Calculated properties

InN3Sc2 (C2/m, #12) | GW (G0W0 from PBE) | calculated minimum direct energy gap 2.006 eV
ordered PtS0.75Se1.25 (P3m1, #156) | r2SCAN (remark: doubtful: the gap is so narrow that the bands may be crossed or inverted) | calculated minimum direct energy gap 0.630 eV
HfSSe (P3m1, #156), -4.5% biaxial (0001) strain at constant perpendicular cell length | evGW@r2SCAN | calculated minimum direct energy gap 2.233 eV
KLiS (P6_3/mmc, #194) | HSE06 | calculated minimum direct energy gap 3.788 eV
Hf2PbGeO8 (Cmm2) | TASK | calculated minimum direct energy gap 2.289 eV
BaSe3 (Cmcm) | LDA (VWN) (remark: doubtful: the gap is so narrow that the bands may be crossed or inverted) | calculated minimum direct energy gap 0.036 eV; vs experiment: BaSe3 (P-421m): smallest direct gap = 1.7 eV (powder, optical absorption edge)
γ′-GaSe (R-3m, #166), -4.5% biaxial (0001) strain at constant perpendicular cell length | HSE06+D3 | calculated minimum direct energy gap 2.850 eV | strain energy per atom 42.64 meV/atom | mean in-plane normal stress in the tension-positive convention -6.590 GPa; vs experiment: unstrained GaSe (P-6m2): smallest direct gap = 2.13 eV (10 K, quoted from Cingolani 1988)
3R beta-CCuNS (R3m, #160), uniaxial strain ∥ [11-20]: +2%, transverse dimensions constant | HSE06 | calculated minimum direct energy gap 3.729 eV; vs experiment: CCuNS (rhombohedral beta-CCuNS, R3m): smallest direct gap = 3.84 eV (film, UV-vis absorption)